First-principles data

tetragonal HfWO4 in I4_1/amd, start: r²SCAN
functional: DFT (r2SCAN)
band gap of the r2SCAN starting point for G0W0: 1.59 eV

hexagonal YIr3B2 in P6/mmm
functional: DFT-r2SCAN
magnetization M: 0.00 μB per atom

PbSnS3 in Pnma, (001) surface
functional: r2SCAN+rVV10
VBM depth below vacuum: 5.71 eV

orthorhombic Zr3B4 in Immm
functional: DFT-r2SCAN
shear modulus G: 169 GPa
elastic modulus: 395 GPa

Cu3V2O8 in P-1
functional: r2SCAN+U
bulk modulus B: 92 GPa
measured: bulk modulus 52 GPa (high-pressure synchrotron X-ray diffraction)

tetragonal CdZnGe2P4 in I-4
functional: r2SCAN+rVV10
magnetization M: 0.00 μB per atom

stannite Cu2CdSiTe4 in I-42m, temperature: 600, bands: hse06, doping: 19
functional: r2SCAN's bands fitted to HSE06's (with spin-orbit coupling)
bandgap of the input band structure (HSE06 with spin-orbit coupling, negative if the bands overlap): 1.09 eV

orthorhombic CaNiIn4 in Cmcm
functional: r2SCAN+rVV10
calculated bandgap: 0.00 eV

trigonal GaAlN2 in P3m1
functional: a calculation of effective masses (r2SCAN on HSE06's structure, without spin-orbit coupling)
vertical energy spacing from the valence band edge to the next band below: 0.00 eV

rhombohedral Ca3TeO6 in R-3, temperature: 300
functional: Boltzmann equation in PET-MAD, on a structure that the potential relaxed and DFT didn't
MLIP-BTE ⟨κ_lat⟩ at room temperature: 8.88 W/(m K)
highest principal lattice thermal conductivity at room temperature from the Peierls–Boltzmann equation with a machine-learned force field: 9.35 W/(m K)
lattice contribution to the thermal conductivity at room temperature, minimized over direction (Boltzmann equation, ML interatomic potential): 7.94 W/(m K)
κL,max/κL,min at room temperature (MLIP, BTE): 1.18
directionally averaged lattice thermal conductivity κL of the isotopically pure crystal at room temperature from the phonon BTE with an ML potential: 8.97 W/(m K)
MLIP-BTE average phonon linewidth normalized by frequency at room temperature: 1.32 %

MnFe5Al6 in Cmmm
functional: DFT-r2SCAN
bulk modulus B: 133 GPa

TiICl2 in P-1
functional: r2SCAN+U+rVV10
Γ_4ph/Γ_total of heat-carrying phonons at room temperature (r2SCAN+U, BTE): 10.3 %
MFP above which phonons contribute half of κL at room temperature from the Boltzmann transport equation with r²SCAN+U: 22.7 nm

Bi4Se2S in R-3m
functional: r2SCAN+D4
bulk modulus B: 34 GPa

tetragonal Sr3Ag2O5 in I-4m2, temperature: 300
functional: DFT-r2SCAN
remark: without scattering by electrons; metallic, and in good metals electrons carry most of the heat; the lattice part leaves out scattering by electrons, so may be too high
r2SCAN Boltzmann-transport lattice thermal conductivity κl along the best-conducting direction at room temperature: 4.09 W/(m K)
lattice contribution to the thermal conductivity at room temperature (directional average, single isotope per element, r2SCAN + BTE): 3.22 W/(m K)
BTE-calculated LTC along the a axis at room temperature using r2SCAN: 4.09 W/(m K)
phonon thermal conductivity along b at room temperature from r²SCAN Boltzmann transport calculations: 4.09 W/(m K)
phonon thermal conductivity along the c axis at room temperature from r2SCAN Boltzmann transport calculations: 1.47 W/(m K)

orthorhombic Fe3Zn10 in Fmm2, (111) face
functional: DFT-r2SCAN
surface energy: 1.26 J/m^2

rhombohedral Sr3(BO3)2 in R-3c
functional: DFT-r2SCAN
density ρ: 4.26 g/cm3
E_hull (compound itself excluded from the hull): -80 meV atom⁻¹
cohesive energy: 6.26 eV atom⁻¹